DFT-LDA run on ZnCd4S5 [I-4m2], -2.4% biaxial strain in the (001) plane, other dimensions held finished: theoretical E_g (direct) = 1.112 eV
r2SCAN meta-GGA run on NiPt2 [Immm], no spin finished: average volume per atom = 14 Å³ per atom
PET-OMat-S (machine-learned potential) run on NiPd2Ti5Si8 [Pm], +2% biaxial strain in the (001) plane finished: average volume per atom = 15 Å³ per atom
r2SCAN meta-GGA run on Sr3CoPtO6 [R-3c] finished: largest single-site spin moment (m_max) = 2.610 Bohr magnetons
rigid-ion Morse (force field) run on zirconium orthogermanate [Cm] finished: average volume per atom = 13 Å³ per atom; vs experiment: ZrGeO4 (I41/a): volume = 10.41 Å³/atom (diffraction)
HSE06+D3(BJ) run on NaAs4N3O6 [P6/mmm] (remark: doubtful: it includes the strain energy of another functional's geometry) finished: formation energy = -0.9 eV per atom
r2SCAN meta-GGA run on Ni4Hf3 [I4/mmm], on the lattice of Ti3Ni4 finished: N(E) within ~0.2 eV of E_F = 0.659 states/eV per atom
r2SCAN+D3(BJ) run on FeMnSe2 [P-4m2], +1.5% uniaxial strain along [001] finished: N(E) within ~0.2 eV of E_F = 0.472 states/eV per atom, ⟨v_F⟩ = 3.606 10⁵ m/s, spin polarization near E_F = 0.30 %, largest single-site spin moment (m_max) = 2.771 Bohr magnetons, elastic strain energy = 0.502 meV per atom, tension-positive uniaxial stress = 0.595 GPa